As measured, Pt (Fm-3m) has a volume of 15.09 Å³/atom (diffraction). Within optB86b-vdW, Pt is found to have a volume of 15 Å^3/atom.
Measurements on SnCsCl3 (Pm-3m) find a volume of 33.35 Å³/atom (diffraction). Within vdW-DF3-opt2, cubic perovskite SnCsCl3 is found to have a volume of 34 Å^3/atom.
Experimentally, PdLu (Pm-3m) has a volume of 20.04 Å³/atom (diffraction). CsCl-type PdLu was studied in HSEsol, where its volume equals 20 Å^3/atom.
Measurements on MgLa (Pm-3m) find a volume of 31.29 Å³/atom (diffraction). Within r²SCANh, CsCl-type MgLa is found to have a volume of 32 Å^3/atom.
As measured, NaInTe2 (I4/mcm) has a volume of 31.53 Å³/atom (diffraction). NaInTe2 in I4/mcm was studied in HSE06+D3, where its volume equals 29 Å^3/atom.
In the lab, Yb (P63/mmc) shows a volume of 41.63 Å³/atom (diffraction). Within B3LYP, Yb in Fm-3m, #225 is found to have a volume of 42 Å^3/atom.
In the lab, Ba2B6O13H4 (P21) shows a volume of 9.86 Å³/atom (296 K, diffraction). Ba2B6O13H4 in P2_1, #4 was studied in r²SCAN+D4, where its volume equals 10 Å^3/atom.
In the lab, CrSi (P213) shows a volume of 12.33 Å³/atom (diffraction). Within revTPSS, FeSi-type CrSi is found to have a volume of 12 Å^3/atom.
When BaI2 (Pnma) is measured, the volume is 42.18 Å³/atom (diffraction). orthorhombic BaI2 in Pnma was studied in BEEF-vdW, where its volume equals 45 Å^3/atom.
Experiment gives V2Ba2Te2O11 (P21/m) a volume of 16.18 Å³/atom (293 K, diffraction). Within rVV10, V2Ba2Te2O11 in P2_1/m, #11 is found to have a volume of 16 Å^3/atom.
MnGeAs2 in I-42d was studied in revTPSS, where its volume equals 23 Å^3/atom.
Experimentally, InTlSe2 (I4/mcm) has a volume of 27.90 Å³/atom (diffraction). Within revPBE, tetragonal InTlSe2 is found to have a volume of 32 Å^3/atom.